DFT results

Compound, Space group, Case, Functional, Remark, Result, observed
LuLaTa2O8, P2, -, PBE, -, atomic volume 13 Å^3/atom, -
C15 TaCo2, -, -, PBEsol, doubtful: it includes the strain energy of another functional's geometry, heat of formation -0.2 eV atom⁻¹, -
NiAs-type molybdenum mononitride, P6_3/mmc, shear strain of +6.75% between the [1-100] and [11-20] directions, LDA, -, average DOS within approximately ±0.2 eV of the Fermi level 0.487 states/eV per atom; mean magnitude of the group velocity on the Fermi surface 6.788 10⁵ m/s, -
TiPtS4, P2/m, under an applied pressure of 6 GPa, TPSS, -, atomic volume 17 Å^3/atom, -
AlTa5C6, P-3m1, -, PBEsol, -, atomic volume 11 Å^3/atom, -
CsCl (cesium chloride), P6_3/mmc, -, r2SCAN, doubtful: it includes the strain energy of another functional's geometry, energy relative to the rock-salt phase 58.55 meV per atom, -
MnTe (manganese telluride), R-3m, -, PBE, doubtful, average DOS within approximately ±0.4 eV of the Fermi level 0.250 states/eV per atom, -
MgZnO2, Cm, +0.75% biaxial strain in the (001) plane, PBEsol, -, static k value 8, -
Rb2PbCl6 (rubidium hexachloroplumbate), Fm-3m, -, SevenNet-0 (machine-learned potential), -, atomic volume 33 Å^3/atom, volume 29.63 Å³/atom (diffraction)
Heusler TiFe2Sn, -, -0.5% (001) biaxial strain, PET-OMAD-S (machine-learned potential), without LO-TO splitting, highest phonon wavenumber at q = 0 (without LO–TO splitting) 270 1/cm, -
matlockite (PbFCl), P4/nmm, under an applied pressure of 2 GPa, AM05, -, effective mass of electrons 0.41 m₀, -
epsilon-cobalt monosilicide, -, "(001) plane strained biaxially by -4.5%, remaining dimensions unchanged", GFN1-xTB (tight binding), -, lowest zone-centre optic mode frequency (negative when imaginary) 181.8 1/cm, -
ordered Ge0.4Si0.6, R-3m, +3% (11-20) biaxial strain, LDA, -, atomic volume 21 Å^3/atom, -
NbRe, Cmmm, -, BLYP, -, atomic volume 17 Å^3/atom, -
Sb2Se2Te, R-3m, +3% (0001) biaxial strain, PBEsol+D3(BJ), doubtful: the gap is so narrow that the bands may be crossed or inverted, calculated lowest direct band-gap energy E_dir 0.031 eV, -
ordered Sc0.75In0.25N, P-43m, -, PBEsol0, -, calculated band-gap energy 3.9 eV, -